DFT results

With PET-OMat-S (machine-learned potential), we obtain for the (110) surface of zinc-blende BP (F-43m) (11.2 Å film) a surface energy σ of 1.93 J/m2.
Calculations on rhombohedral Ga₃P₃H₂ (R3m) with LDA yield a formation energy per atom of -0.25 eV/atom.
Calculations on monoclinic NbOBrI (C2) with MACE-MPA-0+D3(BJ) (machine-learned potential) yield a lowest zone-centre optic mode frequency (negative when imaginary) of 48.46 cm⁻¹.
With PBEsol, we obtain for tetragonal MgCdSi₂As₄ (I-4) a formation energy per atom of -0.19 eV/atom.
With r2SCAN, we obtain for monoclinic HfZr₂Si₃O₁₂ (P2) a formation energy per atom of -3.21 eV/atom.
Calculations on an As-on-O substitution (site 3 of 5) in rhombohedral Mg₂Zn₃O₅ (R3m) (1 in 20) with PBE yield a substitution energy E_sub of 4.99 eV.
With HSE06, we obtain for a sheet of Zr3S4Se2 a valence band maximum below the vacuum level of 6.47 eV.
As measured, CrSiTe3 (R-3) has an ordered moment of 2.86 μB (layered rhombohedral, single crystal, for Cr, 2 K, dc magnetization). With PBE+D3(BJ), we obtain for rhombohedral chromium silicon telluride (R-3) a highest spin magnetic moment among all atomic sites of 3.016 Bohr magnetons.
Measurements on bulk TiO2 (rutile, P42/mnm) find a smallest direct gap of 3.2 eV. With HSE06, we obtain for the (100) surface of rutile titanium dioxide (P4₂/mnm) (13.9 Å film) a calculated direct band gap of 3.670 eV.
Calculations on neutral O in an interstitial position in hexagonal YLuCl₆ (P-6) (24-atom cell, from the pure elements) with PBEsol (remark: doubtful: it relaxed to a cell whose proportions differ from the given one's by over 8%) yield a ΔE_f of 0.44 eV.
Calculations on a Zn-on-Ga substitution (site 5 of 6) in triclinic Ga₃As₂Bi (P1) (1 in 12) with LDA (remark: doubtful: it includes the strain energy of another functional's geometry) yield a substitution energy E_sub of 0.33 eV.
Calculations on the (001) surface of monoclinic Al₄GeO₈ (C2/m) (7.6 Å film) with LDA yield an electron affinity χ of 5.02 eV.